AlGeP (R3m) by r²SCAN → aa component of the lattice thermal conductivity tensor at 300 K (BTE with r2SCAN force constants) 54.81 W/(m K), b-axis κ_l at T = 300 K obtained by solving the BTE with the r²SCAN functional 54.81 W/(m K), lattice thermal conductivity κ_L in the c direction at 300 K from the phonon BTE with the r2SCAN functional 27.27 W/(m K), mean free path above which phonons carry half of the heat at 300 K (Boltzmann transport, r²SCAN) 157.4 nm, lattice contribution to the thermal conductivity at 300 K (directional average, single isotope per element, r2SCAN + BTE) 49.10 W/(m K), τ_4ph⁻¹/τ_tot⁻¹ for heat-carrying modes (r2SCAN-BTE, T = 300 K) 7.1 %
Sc4SeS5 (C2/m) by r2SCAN+rVV10 → aa component of the lattice thermal conductivity tensor at 300 K (BTE with r2SCAN force constants) 4.96 W/(m K), b-axis κ_l at T = 300 K obtained by solving the BTE with the r²SCAN functional 8.92 W/(m K), lattice thermal conductivity κ_L in the c direction at 300 K from the phonon BTE with the r2SCAN functional 3.27 W/(m K), mean free path above which phonons carry half of the heat at 300 K (Boltzmann transport, r²SCAN) 27.6 nm, lattice contribution to the thermal conductivity at 300 K (directional average, single isotope per element, r2SCAN + BTE) 5.66 W/(m K), τ_4ph⁻¹/τ_tot⁻¹ for heat-carrying modes (r2SCAN-BTE, T = 300 K) 6.1 %
HfCaO3 (Cmcm) by r²SCAN → aa component of the lattice thermal conductivity tensor at 300 K (BTE with r2SCAN force constants) 13.77 W/(m K), b-axis κ_l at T = 300 K obtained by solving the BTE with the r²SCAN functional 4.45 W/(m K), lattice thermal conductivity κ_L in the c direction at 300 K from the phonon BTE with the r2SCAN functional 7.49 W/(m K), mean free path above which phonons carry half of the heat at 300 K (Boltzmann transport, r²SCAN) 19.2 nm, lattice contribution to the thermal conductivity at 300 K (directional average, single isotope per element, r2SCAN + BTE) 8.61 W/(m K), τ_4ph⁻¹/τ_tot⁻¹ for heat-carrying modes (r2SCAN-BTE, T = 300 K) 10.0 %
SnRb2As2 (Ibam) by r²SCAN → aa component of the lattice thermal conductivity tensor at 300 K (BTE with r2SCAN force constants) 0.57 W/(m K), b-axis κ_l at T = 300 K obtained by solving the BTE with the r²SCAN functional 0.49 W/(m K), lattice thermal conductivity κ_L in the c direction at 300 K from the phonon BTE with the r2SCAN functional 1.26 W/(m K), mean free path above which phonons carry half of the heat at 300 K (Boltzmann transport, r²SCAN) 7.0 nm, lattice contribution to the thermal conductivity at 300 K (directional average, single isotope per element, r2SCAN + BTE) 0.78 W/(m K), τ_4ph⁻¹/τ_tot⁻¹ for heat-carrying modes (r2SCAN-BTE, T = 300 K) 16.6 %
CdMg4Se5 (R3m) by r2SCAN+rVV10 → aa component of the lattice thermal conductivity tensor at 300 K (BTE with r2SCAN force constants) 10.22 W/(m K), b-axis κ_l at T = 300 K obtained by solving the BTE with the r²SCAN functional 10.22 W/(m K), lattice thermal conductivity κ_L in the c direction at 300 K from the phonon BTE with the r2SCAN functional 4.42 W/(m K), mean free path above which phonons carry half of the heat at 300 K (Boltzmann transport, r²SCAN) 47.6 nm, lattice contribution to the thermal conductivity at 300 K (directional average, single isotope per element, r2SCAN + BTE) 8.78 W/(m K), τ_4ph⁻¹/τ_tot⁻¹ for heat-carrying modes (r2SCAN-BTE, T = 300 K) 18.7 %
orthorhombic MgGeN2 (Pna21) by r²SCAN → aa component of the lattice thermal conductivity tensor at 300 K (BTE with r2SCAN force constants) 62.58 W/(m K), b-axis κ_l at T = 300 K obtained by solving the BTE with the r²SCAN functional 66.05 W/(m K), lattice thermal conductivity κ_L in the c direction at 300 K from the phonon BTE with the r2SCAN functional 67.57 W/(m K), mean free path above which phonons carry half of the heat at 300 K (Boltzmann transport, r²SCAN) 279.9 nm, lattice contribution to the thermal conductivity at 300 K (directional average, single isotope per element, r2SCAN + BTE) 72.27 W/(m K), τ_4ph⁻¹/τ_tot⁻¹ for heat-carrying modes (r2SCAN-BTE, T = 300 K) 1.9 %
beta-Li3AsO4 by r²SCAN → aa component of the lattice thermal conductivity tensor at 300 K (BTE with r2SCAN force constants) 15.48 W/(m K), b-axis κ_l at T = 300 K obtained by solving the BTE with the r²SCAN functional 12.23 W/(m K), lattice thermal conductivity κ_L in the c direction at 300 K from the phonon BTE with the r2SCAN functional 19.02 W/(m K), mean free path above which phonons carry half of the heat at 300 K (Boltzmann transport, r²SCAN) 48.0 nm, lattice contribution to the thermal conductivity at 300 K (directional average, single isotope per element, r2SCAN + BTE) 15.76 W/(m K), τ_4ph⁻¹/τ_tot⁻¹ for heat-carrying modes (r2SCAN-BTE, T = 300 K) 4.5 %
AlMg2CuSe4 (I-42m) by r²SCAN → aa component of the lattice thermal conductivity tensor at 300 K (BTE with r2SCAN force constants) 5.45 W/(m K), b-axis κ_l at T = 300 K obtained by solving the BTE with the r²SCAN functional 5.45 W/(m K), lattice thermal conductivity κ_L in the c direction at 300 K from the phonon BTE with the r2SCAN functional 5.65 W/(m K), mean free path above which phonons carry half of the heat at 300 K (Boltzmann transport, r²SCAN) 96.6 nm, lattice contribution to the thermal conductivity at 300 K (directional average, single isotope per element, r2SCAN + BTE) 5.61 W/(m K), τ_4ph⁻¹/τ_tot⁻¹ for heat-carrying modes (r2SCAN-BTE, T = 300 K) 16.6 %
PdSrTeO6 (P312) by r²SCAN → aa component of the lattice thermal conductivity tensor at 300 K (BTE with r2SCAN force constants) 12.47 W/(m K), b-axis κ_l at T = 300 K obtained by solving the BTE with the r²SCAN functional 12.47 W/(m K), lattice thermal conductivity κ_L in the c direction at 300 K from the phonon BTE with the r2SCAN functional 4.77 W/(m K), mean free path above which phonons carry half of the heat at 300 K (Boltzmann transport, r²SCAN) 33.7 nm, lattice contribution to the thermal conductivity at 300 K (directional average, single isotope per element, r2SCAN + BTE) 10.08 W/(m K), τ_4ph⁻¹/τ_tot⁻¹ for heat-carrying modes (r2SCAN-BTE, T = 300 K) 4.8 %
HfMg2O4 (C2/m) by r²SCAN → aa component of the lattice thermal conductivity tensor at 300 K (BTE with r2SCAN force constants) 9.52 W/(m K), b-axis κ_l at T = 300 K obtained by solving the BTE with the r²SCAN functional 17.30 W/(m K), lattice thermal conductivity κ_L in the c direction at 300 K from the phonon BTE with the r2SCAN functional 12.38 W/(m K), mean free path above which phonons carry half of the heat at 300 K (Boltzmann transport, r²SCAN) 107.6 nm, lattice contribution to the thermal conductivity at 300 K (directional average, single isotope per element, r2SCAN + BTE) 13.56 W/(m K), τ_4ph⁻¹/τ_tot⁻¹ for heat-carrying modes (r2SCAN-BTE, T = 300 K) 9.3 %
SnCdCu2Te2Se2 (Fmm2) by r2SCAN+rVV10 (remark: without scattering by electrons) → aa component of the lattice thermal conductivity tensor at 300 K (BTE with r2SCAN force constants) 4.45 W/(m K), b-axis κ_l at T = 300 K obtained by solving the BTE with the r²SCAN functional 4.17 W/(m K), lattice thermal conductivity κ_L in the c direction at 300 K from the phonon BTE with the r2SCAN functional 3.46 W/(m K), lattice contribution to the thermal conductivity at 300 K (directional average, single isotope per element, r2SCAN + BTE) 4.06 W/(m K), lattice contribution to the thermal conductivity at 300 K, maximized over direction (Boltzmann equation, r2SCAN functional) 4.45 W/(m K)
hexagonal GaTe by r2SCAN+rVV10 → aa component of the lattice thermal conductivity tensor at 300 K (BTE with r2SCAN force constants) 17.81 W/(m K), b-axis κ_l at T = 300 K obtained by solving the BTE with the r²SCAN functional 17.81 W/(m K), lattice thermal conductivity κ_L in the c direction at 300 K from the phonon BTE with the r2SCAN functional 1.73 W/(m K), mean free path above which phonons carry half of the heat at 300 K (Boltzmann transport, r²SCAN) 130.0 nm, lattice contribution to the thermal conductivity at 300 K (directional average, single isotope per element, r2SCAN + BTE) 13.10 W/(m K), τ_4ph⁻¹/τ_tot⁻¹ for heat-carrying modes (r2SCAN-BTE, T = 300 K) 13.4 %; vs observed: GaTe (C2/m): thermal conductivity = 8 W/(m K) (single crystal, 300 K, laser flash)